Lu12Ta3TcO28 (C2)
functional: HSE
calculated bandgap energy: 2.27 eV

potassium uranium oxide K4UO5 (P-1)
functional: HSE
calculated bandgap energy: 4.14 eV

silver mercury gallium telluride AgHg2GaTe4 (I-42m)
functional: r2SCAN+rVV10
calculated bandgap energy: 0.17 eV

In15Ge16ReTe48 (C2)
functional: r2SCAN+rVV10
calculated bandgap energy: 0.17 eV

nickel tin fluoride NiSnF4 (P-1)
functional: HSE
calculated bandgap energy: 4.45 eV

perovskite SrIrO3 (Pnma)
functional: r²SCAN
calculated bandgap energy: 0.00 eV
experimental value: band gap 0 eV (a metal, no gap)

BiSc7Al24N32 (Cmm2)
functional: DD-r2SCANH with spin-orbit coupling
calculated bandgap energy: 1.84 eV

strontium bismuth telluride SrBi4Te7 (P-3m1)
functional: HSE06+D3
calculated bandgap energy: 0.76 eV

Ag2TiO3 (C2/c)
functional: HSE
calculated bandgap energy: 2.68 eV

cesium silver tantalum telluride Cs2AgTaTe4 (Fddd)
functional: an optimally tuned hybrid with spin-orbit coupling
calculated bandgap energy: 2.66 eV

vanadium antimonate (VSbO4) (Pbcn)
functional: r2SCAN+rVV10
calculated bandgap energy: 2.31 eV

mercury beryllium selenide HgBeSe2 (I-42d)
functional: HSE
calculated bandgap energy: 1.86 eV

MoBe4Cd3Sn8P16 (I-4)
functional: HSE
calculated bandgap energy: 0.35 eV

Rb2S5 (P212121)
functional: evGW0
calculated bandgap energy: 3.84 eV

Hf4BN3 (Pm-3m)
functional: GGA-PBEsol
calculated bandgap energy: 0.00 eV

strontium platinum phosphide SrPt4P6 (C2/c)
functional: HSE
calculated bandgap energy: 0.79 eV